CNbSiZr [P63mc]; HSEsol+SOC; theoretical VBM–CBM gap: 0.00 eV
Ge4Si3Sn [P3m1]; GGA-PBEsol (remark: without LO-TO splitting); highest-frequency Γ mode without LO–TO splitting: 447 cm^-1
ZrMo2Te6 [P-31m]; optB88-vdW; theoretical VBM–CBM gap: 0.00 eV
zirconium selenide ZrSe5 [Cmcm], -0.8% uniaxial deformation along [001]; rVV10; theoretical VBM–CBM gap: 0.00 eV
Ba2SiGeO6 [P21]; rigid-ion Morse (force field); Hill shear modulus: 18.79 GPa; VRH Young's modulus: 48.14 GPa; maximum phonon frequency at Γ (simulation cell): 954.4 cm^-1; formation energy referenced to the P212121 phases of BaSiO3 and BaGeO3: 2.662 meV/atom; Poisson's ratio ν_H in the Hill approximation: 0.281; polycrystalline longitudinal elastic wave velocity v_l: 3.667 km/s
Ca2Zn3CdSe2Te4 [C2]; DD-r²SCANH; theoretical direct gap E_g,dir: 2.304 eV
MgZrIrAl intermetallic [F-43m]; GGA-PBEsol; wavenumber of the lowest-lying optical phonon at the Brillouin zone centre (negative if imaginary): 150.5 cm^-1; mean electronic dielectric constant ε_∞: 19.41; directionally averaged long-wavelength refractive index: 4.406; refractive index difference n_e − n_o: 0.000
Bi3Cs2RbSSe3Te2 [P1]; TASK (remark: doubtful); m_h* (harmonic average over directions): 0.950 mₑ
rubidium ruthenium oxide Rb4RuO4 [C2/m]; MACE-MPA-0 (machine-learned potential); bulk elastic modulus: 26 GPa
TiOs2Pb intermetallic [Fm-3m]; HSE06 hybrid DFT; Hill shear modulus: 117.8 GPa; VRH Young's modulus: 304.9 GPa; elastic constant C11: 394.2 GPa; elastic constant C12: 174.0 GPa; elastic constant C44: 123.1 GPa; Poisson's ratio ν_H in the Hill approximation: 0.295
InAl2NAs2 [Immm]; r²SCAN-L; theoretical VBM–CBM gap: 0.00 eV
magnesium telluride MgTe [F-43m], -1% uniaxial deformation along [110]; HSE06 hybrid DFT; theoretical direct gap E_g,dir: 3.226 eV [experiment: unstrained MgTe (F-43m): band gap = 3.6 eV]
Pt9Al2Sn intermetallic [P-3m1]; GGA-PBEsol; bulk elastic modulus: 247 GPa
RaO2 [C2/m]; GGA-PBEsol; formation enthalpy: -1.86 eV atom⁻¹
BaYSb [P4/nmm]; WC; density of states N(E) averaged over approximately E_F ± 0.2 eV: 1.378 states/eV per atom
Al3As3Ga2Sb2 [Imm2], +1.5% (001) biaxial strain; GGA-PBEsol; volume: 25.5 A^3/atom
Al2As3Ga2Sb [C2], -1% (001) biaxial strain; HSE06 hybrid DFT; theoretical direct gap E_g,dir: 1.537 eV; total energy per atom referenced to zero strain: 2.040 meV/atom; average in-plane stress (σ_xx + σ_yy)/2 (tensile > 0): -1.353 GPa
CaRh3InGe [P-6m2]; r²SCAN+D3(BJ)-ATM+SOC (remark: doubtful); density of states N(E) averaged over approximately E_F ± 0.2 eV: 0.631 states/eV per atom
zirconium telluride ZrTe2 [R-3m], -0.5% (0001) biaxial strain; HSE06+D3(BJ); wavenumber of the lowest-lying optical phonon at the Brillouin zone centre (negative if imaginary): 104.9 cm^-1
indium gallium antimonide InGa2Sb3 [Imm2]; PET-OMat-S (machine-learned potential); volume: 32.1 A^3/atom
ScRhZn4 intermetallic [F-43m], -1.2% uniaxial deformation along [001]; r2SCAN meta-GGA (remark: without LO-TO splitting); highest-frequency Γ mode without LO–TO splitting: 346 cm^-1
CaScCu2Ga2 intermetallic [P-3m1]; GGA-PBEsol; elastic constant C33: 105.1 GPa; elastic constant C44: 32.74 GPa; free-carrier plasma energy averaged over all directions: 4.505 eV; ab-plane unscreened plasma frequency: 4.724 eV; ħω_p,c: 4.034 eV; ⟨ρλ⟩ (orientational average): 14.89 10⁻¹⁶ Ω m²
mercury tin lead arsenide Hg2SnPbAs4 [I-42m]; HSE12s; volume: 29.1 A^3/atom
Na2ZnSiS4 [I-4]; GGA-PBEsol; formation enthalpy: -0.98 eV atom⁻¹
Ti4NbWAl6 intermetallic [C2/m]; HSE06 hybrid DFT; bulk elastic modulus: 140 GPa
C4CaCdN4S4 [C2]; HSE06 hybrid DFT; volume: 21.3 A^3/atom
scandium yttrium nitride ScYN2 [P4/nmm]; r2SCAN meta-GGA; Debye temperature Θ_D from the average sound velocity: 728.5 K
BC8 Si, +1.5% uniaxial deformation along [001]; r²SCANh; total energy per atom referenced to zero strain: 2.259 meV/atom; tension-positive uniaxial stress: 2.795 GPa
InGa2P2As [I-4m2]; vdW-DF3-opt2; CBM effective mass: 0.05 mₑ
gallium aluminum antimonide GaAlSb2 [Pmm2]; r²SCAN+D4; volume: 28.8 A^3/atom
cesium lead chloride Cs2PbCl6 [P-3m1]; PET-OMat-S (machine-learned potential); elastic constant C11: 19.29 GPa; elastic constant C12: 6.46 GPa; elastic constant C13: 1.78 GPa; elastic constant C33: 6.99 GPa; elastic constant C44: 0.07 GPa
rubidium potassium phosphide RbK5P2 [P3m1], -1.5% (0001) biaxial strain; HSE06 hybrid DFT; wavenumber of the lowest-lying optical phonon at the Brillouin zone centre (negative if imaginary): 53.64 cm^-1